With DFT-r2SCAN, we obtain for tetragonal Ni2PdPt3 (#123) a minimum nickel–platinum bond distance d_min of 2.59 Å and a dNN(Pd–Pd) of 2.73 Å.
Calculations on rhombohedral Sr2Pt6GaB (#166) with DFT-r2SCAN yield a reflectivity for light of wavelength 450 nm of 54 %, a reflectivity for light of wavelength 550 nm of 57 %, a reflectivity for light of wavelength 633 nm of 59 % and a reflectivity for light of wavelength 650 nm of 60 %.
With DFT-r2SCAN, we obtain for cubic K2CeUO6 (#225) a minimum uranium–oxygen bond distance d_min of 2.08 Å, a minimum cerium–oxygen bond distance d_min of 2.24 Å and a minimum potassium–oxygen bond distance d_min of 3.06 Å.
With DFT-r2SCAN, we obtain for Ba2GaNbO6 (R-3m) a barium 5p occupation number per atom of 5.9, an occupied Ba 5p band center relative to the valence band maximum of -10.41 eV, a gallium 4s occupation number per atom of 0.5, an occupied Ga 4s band center relative to the valence band maximum of -5.96 eV, a gallium 4p occupation number per atom of 0.8 and an occupied Ga 4p band center relative to the valence band maximum of -3.63 eV.
Calculations on triclinic C5H6N2O5 (#2) with r2SCAN+rVV10 shifted to the HSE06 gap yield a refractive index in the long-wavelength limit of 1.75, a high-frequency dielectric constant of 3.06, a refractive index n (λ = 589 nm) of 1.80, a Δn (long-wavelength limit) of 0.523, a birefringence Δn at 589 nm of 0.609 and an Abbe number Vd of 16.
With DFT-r2SCAN, we obtain for hexagonal CoTa4S8 (#194) a largest spin magnetic moment in an atom-centered sphere of 2.03 Bohr magnetons, a splitting between spin-up and spin-down bands averaged over the top 1 eV of filled states of 0.025 eV, an average spin splitting in the lowest 1 eV of unoccupied states of 0.019 eV, a maximal spin polarization P of the charge current of 0.0 % and an energy difference E_non-AM − EAM between the most stable non-altermagnetic and altermagnetic orders of 14 meV per magnetic atom.
With DFT-r2SCAN, we obtain for Ba2IrPt3Sb4 (P-4m2) an ε1 at 633 nm of -2.4 and a dielectric loss factor ε″ at 633 nm wavelength of 12.
Calculations on tetragonal WPt3Cu2 (#123) with DFT-r2SCAN yield a ΔHf of -0.2 eV per atom.
With DFT-r2SCAN, we obtain for tetragonal Y4CoB14 (#128) a Bader partial charge averaged over Y sites of 1.79 e, a Bader partial charge averaged over Co sites of -0.05 e and a Bader partial charge averaged over B sites of -0.51 e.
Calculations on Fe3CuAl4 (P4/mmm) with DFT-r2SCAN yield an imaginary part of the interband dielectric function at 3 eV of 11 and an imaginary part of the interband dielectric function at 5 eV of 11.
With DFT-r2SCAN, we obtain for Cu6SnWS8 (F-43m) a Bader partial charge averaged over Cu sites of 0.54 e, a Bader partial charge averaged over Sn sites of 1.53 e, a Bader partial charge averaged over W sites of 1.54 e and a Bader partial charge averaged over S sites of -0.79 e.
With r2SCAN+rVV10, we obtain for SrYAuTe2Se (Cmcm) an electron effective mass along a of 0.40 m₀, an electron effective mass me* along the c direction of 0.98 m₀ and an electron effective mass along [010] of 1.4 m₀.
Calculations on cubic YScGa4 (#216) with DFT-r2SCAN yield a D(EF) of 0.35 per eV per atom.
Calculations on monoclinic C18H18N2S2 (#9) with r2SCAN+rVV10 yield a ΔHf of 0.0 eV per atom.
With r2SCAN+U, we obtain for tetragonal CeMn2UO8 (#82) a hole effective mass mh* in the (001) plane of 2.7 m₀ and a hole effective mass along c of 2.1 m₀.
With r2SCAN shifted to the HSE06 gap, we obtain for tetragonal MgWO4 (magnesium wolframate) (#141) a refractive index in the long-wavelength limit of 1.92, a high-frequency dielectric constant of 3.68, a refractive index n (λ = 589 nm) of 1.95, a Δn (long-wavelength limit) of 0.053, a birefringence Δn at 589 nm of 0.056 and an Abbe number Vd of 39. Experimentally, MgWO4 (P2/c) has a refractive index of 2.0478 (at 633 nm, middle principal value, prism coupler).